Compound & Space group & System & Method & Remark & Result & observed \\
\hline
2H-SnS₂ & P3̄m1 & substitutional ruthenium on the tin site, site fraction 1/9 & DD-r2SCANH & - & theoretical largest spacing between adjacent energy levels near the Fermi level 0.826 eV; theoretical energy of the lowest unoccupied state relative to the highest occupied state 0.000 eV; net μ_spin per cell 2 μB; largest local magnetic moment (spin contribution) 1.370 μB & undoped SnS2 (2H, P-3m1): band gap 2.2 eV (indirect) \\
Ba3CaFe2O9 & P-3m1 & In substituting for Fe, 1 in 4 & BLYP & doubtful: the moment doesn't fit the electron count, so bands are partly filled on this k-mesh & theoretical largest spacing between adjacent energy levels near the Fermi level 0.455 eV; theoretical energy of the lowest unoccupied state relative to the highest occupied state 0.000 eV & - \\
Mg₃N₂ & Ia3̄ & substitutional palladium on the magnesium site, site fraction 1/24 & hybrid DFT (HSE06) & - & theoretical largest spacing between adjacent energy levels near the Fermi level 1.282 eV; theoretical energy of the lowest unoccupied state relative to the highest occupied state 1.282 eV & undoped Mg3N2 (anti-bixbyite, Ia-3): band gap 2.8 eV \\
Ba₂LuBiO₆ & C2/m & - & hybrid DFT (HSE06) & - & theoretical largest spacing between adjacent energy levels near the Fermi level 3.562 eV; theoretical energy of the lowest unoccupied state relative to the highest occupied state 3.562 eV & - \\
Ba₃NF₃ & P2₁/m & substitutional phosphorus on the nitrogen site, site fraction 1/4 & hybrid DFT (HSE06) & - & theoretical largest spacing between adjacent energy levels near the Fermi level 2.239 eV; theoretical energy of the lowest unoccupied state relative to the highest occupied state 2.239 eV & - \\
Zn₂SnSiP₄ & I4̄ & substitutional germanium on the phosphorus site, site fraction 1/16 & r2SCAN+SOC & - & theoretical largest spacing between adjacent energy levels near the Fermi level 0.950 eV; theoretical energy of the lowest unoccupied state relative to the highest occupied state 0.000 eV & - \\
YAlGeO₅ & Pbam & substitutional zinc on the aluminum site, site fraction 1/4 & r2SCAN0 & - & theoretical largest spacing between adjacent energy levels near the Fermi level 3.823 eV; theoretical energy of the lowest unoccupied state relative to the highest occupied state 2.044 eV; net μ_spin per cell 1 μB; largest local magnetic moment (spin contribution) 0.380 μB & - \\
W₂MoS₆ & P1 & substitutional nitrogen on the sulfur site (site 5 of 6), site fraction 1/24 & r2SCAN+D3(BJ) & - & theoretical largest spacing between adjacent energy levels near the Fermi level 0.824 eV; theoretical energy of the lowest unoccupied state relative to the highest occupied state 0.000 eV & - \\
chalcopyrite ZnSnAs₂ & - & substitutional cobalt on the zinc site, site fraction 1/10 & hybrid DFT (HSE06) & - & theoretical largest spacing between adjacent energy levels near the Fermi level 0.696 eV; theoretical energy of the lowest unoccupied state relative to the highest occupied state 0.696 eV; net μ_spin per cell 3 μB; largest local magnetic moment (spin contribution) 2.426 μB & undoped ZnSnAs2 (I-42d): band gap 0.73 eV \\
ordered Cd₀.₂Hg₀.₈Te & I4̄ & neutral cadmium on the tellurium site (next to 4 Hg), periodic cell with 30 atoms & DFT (PBEsol) & - & theoretical largest spacing between adjacent energy levels near the Fermi level 0.264 eV; theoretical energy of the lowest unoccupied state relative to the highest occupied state 0.032 eV & undoped Cd0.2Hg0.8Te (alloy, F-43m): band gap 0.15 eV (295 K, standard empirical value) \\
GeBi2Te4 & R-3m & - & hybrid DFT (HSE06) & - & theoretical largest spacing between adjacent energy levels near the Fermi level 1.042 eV; theoretical energy of the lowest unoccupied state relative to the highest occupied state 1.042 eV & band gap 0.23 eV \\
Mg₂Cd₂HgTe₅ & Cm & substitutional iodine on the tellurium site (next to 2 Hg and 2 Mg), site fraction 1/15 & hybrid DFT (HSE06) & - & theoretical largest spacing between adjacent energy levels near the Fermi level 1.683 eV; theoretical energy of the lowest unoccupied state relative to the highest occupied state 0.000 eV & - \\
Na₃TeF & Pm3̄m & substitutional iodine on the tellurium site, site fraction 1/8 & r2SCAN+D4 & - & theoretical largest spacing between adjacent energy levels near the Fermi level 2.804 eV; theoretical energy of the lowest unoccupied state relative to the highest occupied state 0.000 eV & - \\
CaCo2P2 & P3221 & Ru substituting for Co (site 2 of 2), 1 in 12 & r2SCAN+rVV10 & - & theoretical largest spacing between adjacent energy levels near the Fermi level 0.200 eV; theoretical energy of the lowest unoccupied state relative to the highest occupied state 0.000 eV & - \\
ordered Ga₀.₂₅Al₀.₇₅Sb & Pm & - & CAM-B3LYP & - & theoretical largest spacing between adjacent energy levels near the Fermi level 3.447 eV; theoretical energy of the lowest unoccupied state relative to the highest occupied state 3.447 eV & - \\
Sc₃InO₆ & R3̄ & - & PBE0 & - & theoretical largest spacing between adjacent energy levels near the Fermi level 6.779 eV; theoretical energy of the lowest unoccupied state relative to the highest occupied state 6.779 eV & - \\